Simulation summary

Calculations on hexagonal strontium lithium phosphide (SrLiP) [P63/mmc, hexagonal] (same cell size and shape as SrLiAs) with WC yield an elastic constant C33 of 61.62 GPa, an elastic constant C44 of 34.77 GPa, a Poisson's ratio (Hill average) of 0.146, a longitudinal speed of sound in a polycrystal of 5.190 km/s, a transverse speed of sound in a polycrystal of 3.342 km/s and an elastic Debye temperature of 382.4 K. With MS0, we obtain for tetragonal Cd2PbSiAs4 [I-42m, tetragonal] a theoretical band gap of 0.0 eV. With r²SCAN, we obtain for tetragonal rhodium germanide (Rh8Ge) [I4/mmm, tetragonal] (+3% equibiaxial strain in (110)) a density of states within about 0.2 eV of the Fermi level of 1.351 states/eV per atom and a mean in-plane stress, positive in tension of 5.672 GPa. With HSE, we obtain for cubic Hf3N4 [I-43d] a theoretical band gap of 2.0 eV. As measured, it has a band gap of 2.05 eV (soft X-ray absorption and emission spectroscopy).